Q: What does SCAN give for NbRuAl [Amm2]?
A: The calculated band gap is 0.0 eV.

Q: What does evGW@r2SCAN give for CdB2O4 [I4/m]?
A: The calculated band gap is 5.7 eV.

Task: estimate the r²SCAN result for orthorhombic Zn₁₀SeSTe₈ [C222].
Answer: calculated band gap 1.7 eV

Q: What does HSE06 give for tetragonal Al₆CoLa [P4/mmm]?
A: The calculated band gap is 0.0 eV.

Task: estimate the HSE06 result for tetragonal ZnAg₂Ba₂O₂Te₂ [I4/mmm].
Answer: calculated band gap 0.8 eV

Q: What does GW (G0W0@PBEsol) give for orthorhombic Zn₂SeS [Pmc2₁]?
A: The calculated band gap is 2.7 eV.

Q: What does SCAN0 give for trigonal SiBi₄Se₇ [P3̄m1] (-4.5% equibiaxial strain in (0001))?
A: The calculated band gap is 1.3 eV.

Q: What does HSE06 give for orthorhombic Ga₃InPNSb₂ [Pmm2]?
A: The calculated band gap is 0.0 eV.

Q: What does PBEsol give for hexagonal Bi₂Si₃O₉ [P6₃/m] (under uniaxial strain of -2.4% in the [11̄00] direction)?
A: The calculated band gap is 3.4 eV.

Q: What does PBEsol give for monoclinic Sc₂MgSe₂Te₂ [C2] (in the MgAl₂Se₂Te₂ lattice)?
A: The calculated band gap is 1.2 eV.

Q: What does PBEsol give for orthorhombic Cu₃CaO₄ [Cmmm] (under uniaxial strain of -1.5% in the [010] direction)?
A: The calculated band gap is 0.0 eV.

Task: estimate the HSE06+D3 result for alpha-CF4 [C2/c] (at 8 GPa).
Answer: calculated band gap 13.0 eV

Task: estimate the HSEsol result for monoclinic Ta₂VScO₈ [P2].
Answer: calculated band gap 2.7 eV

Q: What does SCAN give for B2 AgSc [Pm3̄m]?
A: The calculated band gap is 0.0 eV.

Task: estimate the HSE06 result for trigonal PdCs₂TeO₆ [P3̄m1].
Answer: calculated band gap 3.9 eV

Task: estimate the PBE0 result for PbScAuSe3 [P21/m].
Answer: calculated band gap 1.5 eV

Task: estimate the HSE06 result for tetragonal Al₄Nb₂Lu [I4/mmm] (+2% equibiaxial strain in (001)).
Answer: calculated band gap 0.0 eV

Task: estimate the PBEsol+D3 result for rhombohedral Mg₇Se₅Te₂ [R3m].
Answer: calculated band gap 1.6 eV

Task: estimate the r2SCAN+D3(BJ) result for orthorhombic CS₂ [Cmce].
Answer: calculated band gap 3.2 eV

Task: estimate the LDA result for tetragonal InSb [P4₂/mnm].
Answer: calculated band gap 0.0 eV
As measured, InSb (F-43m) has a band gap of 0.16 eV.

Q: What does rVV10 give for monoclinic MoS₂ [C2/m]?
A: The calculated band gap is 0.0 eV.

Q: What does DD-r2SCANH give for rhombohedral Pb₂AgLiCl₆ [R3]?
A: The calculated band gap is 5.6 eV.

Task: estimate the r²SCAN result for Ga6NP5 [P3m1].
Answer: calculated band gap 0.0 eV

Task: estimate the PBEsol result for orthorhombic BiCoLa₄Sb [Amm2] (under uniaxial strain of -1.5% in the [100] direction).
Answer: calculated band gap 0.0 eV